First-principles data

| crystal | symmetry | case | theory | remark | result | measured |
|---|---|---|---|---|---|---|
| triclinic LiGaB₂O₅ | P1, triclinic | - | r²SCAN | - | magnetic moment per atom 0.0 μ_B/atom | - |
| monoclinic MnFeF₆ | C2/c, monoclinic | transition: Néel | r²SCAN+U fit to orders, mean field | - | Néel temperature in the mean-field approximation from a fit to the energies of magnetic configurations 246 K | - |
| cubic Cr₆GaGe | Pm3̄, cubic | - | r²SCAN | - | largest local moment 2.28 Bohr magnetons; saturation magnetisation μ_0M_s 0.00 T; absolute spin polarisation at the Fermi level 0.0 %; energy of the lowest non-ferromagnetic order relative to the ferromagnetic state -111 meV per magnetic atom | - |
| PbMg(CO3)2 | R-3 | - | r²SCANh | - | formation energy -1.9 eV per atom | - |
| triclinic NH₂S₂Cl₃ | P1, triclinic | - | r²SCAN+D4 | - | volume per atom 21 Å^3/atom | - |
| orthorhombic cesium lead bromide | - | gap: HSE06, wavelength: 589, thickness: 500 | r²SCAN+rVV10 with independent particles and HSE06's gap, at long wavelengths | - | n(0) (IPA) 1.98; IPA birefringence Δn(0) in the static limit 0.072 | - |
| monoclinic CuAs₂O₆ | C2/m, monoclinic | - | r²SCAN | - | formation energy -1.2 eV per atom | - |
| rhombohedral Lu₂ThPd₂ | R3̄, rhombohedral | - | r²SCAN | - | calculated density 11.08 g/cm3; E_compound − E_competing phases 93 meV/atom; cohesive energy 5.23 eV per atom; Fermi-level density of states 0.89 per eV per atom | - |
| orthorhombic ZrNbW | Imma, orthorhombic | - | PBE | - | formation energy 0.0 eV per atom | - |
| rhombohedral GdMg₃Rh₃ | R3c, rhombohedral | - | PBE | - | largest local moment 6.90 Bohr magnetons; saturation magnetisation μ_0M_s 0.00 T; absolute spin polarisation at the Fermi level 0.0 %; energy of the lowest non-ferromagnetic order relative to the ferromagnetic state -1 meV per magnetic atom | - |
| beta-copper pyroarsenate | - | - | PBEsol | - | calculated density 4.70 g/cm3 | Cu2As2O7 (monoclinic): density = 4.67 g/cm³ |
| hexagonal YBeAl | P6₃/mmc, hexagonal | - | r²SCAN | - | modulus of rigidity (G) 65 GPa; Young's modulus of elasticity 152 GPa | - |
| hexagonal Ce₂Ni₁₂P₇ | P6̄, hexagonal | - | r²SCAN | - | formation energy -0.8 eV per atom | - |
| hexagonal BaPdS₃ | P6₃/mmc, hexagonal | - | optB86b-vdW | - | magnetic moment per atom 0.0 μ_B/atom | - |
| orthorhombic Ba₂MnSiO₆ | Pmc2₁, orthorhombic | - | r²SCAN+U | - | calculated density 4.93 g/cm3; E_compound − E_competing phases 69 meV/atom | - |
| orthorhombic K₂NaAlN₂ | Ibam, orthorhombic | - | r²SCAN | - | volume per atom 16 Å^3/atom | - |
| trigonal Rb₄SnSbI₃ | P3m1, trigonal | - | HSE06 | - | computed smallest direct gap 0.66 eV | - |
| CuAuS | Cmcm | - | HSE06 | - | computed E_gap 0.6 eV | - |
| rhombohedral LiTbMgHg₄ | R3m, rhombohedral | - | r²SCAN | 4f moments left out | magnetic moment per atom 0.0 μ_B/atom | - |
| monoclinic KSi₂O₄Br | C2/m, monoclinic | - | r²SCAN+rVV10 | - | magnetic moment per atom 0.0 μ_B/atom | - |
| trigonal K₂BaPo₂ | P3̄m1, trigonal | - | r²SCAN | - | volume per atom 47 Å^3/atom | - |
| orthorhombic BaCaGa₄O₈ | Imm2, orthorhombic | - | r²SCAN | - | volume per atom 14 Å^3/atom | volume = 14.01 Å³/atom (293 K, diffraction) |
| Pb2MoO5 | C2/m | compare: mixture | RPBE against the same mixture | - | ΔE_RPBE vs. competing-phase mixture -40 meV/atom | - |
| orthorhombic Na₂CrO₄ (sodium chromate) | Cmcm, orthorhombic | - | r²SCAN | - | calculated density 2.84 g/cm3; cohesive energy 4.49 eV per atom | density = 2.72 g/cm³, cohesive energy = 2950.1 kJ/mol (enthalpy of atomisation at 298 K) |
| hexagonal NbBeB | P6₃/mmc, hexagonal | - | r²SCAN | - | modulus of rigidity (G) 220 GPa; Young's modulus of elasticity 504 GPa | - |
| rhombohedral Fe₂ScVO₆ | R3, rhombohedral | start: HSE06 | G₀W₀@HSE06 | - | bandgap from single-shot GW on top of HSE06 2.18 eV; smallest same-spin direct gap from G0W0 on top of HSE06 2.23 eV; splitting between majority- and minority-spin conduction band edges in HSE06-based G0W0 1.77 eV; splitting between majority- and minority-spin valence band edges in HSE06-based G0W0 1.78 eV | - |
| Er2AlSi2 | Immm | - | r²SCAN | - | calculated density 7.06 g/cm3; E_compound − E_competing phases -6 meV/atom; Fermi-level density of states 0.43 per eV per atom | - |
| trigonal LiMn₂Zn₂P₃ | P3m1, trigonal | - | r²SCAN+rVV10 | - | magnetic moment per atom 0.0 μ_B/atom | - |
| Cs2PbSn | C2/c | - | r²SCAN | - | magnetic moment per atom 0.0 μ_B/atom | - |
| tetragonal K₂RuBr₆ | I4/mmm, tetragonal | - | r²SCAN | - | magnetic moment per atom 0.0 μ_B/atom | - |
| KLaMgSb2 | P3m1 | - | r²SCAN | - | volume per atom 36 Å^3/atom | - |
| trigonal SrTa₂O₆ (strontium metatantalate) | P3̄1m, trigonal | - | HSE06 | - | computed smallest direct gap 6.10 eV; computed E_g (with SOC) 6.05 eV; calculated density 6.95 g/cm3; E_compound − E_competing phases 16 meV/atom | SrTa2O6 (orthorhombic, Pnma): band gap = 4.4 eV; SrTa2O6 (phase not stated): band gap = 4.4 eV (powder) |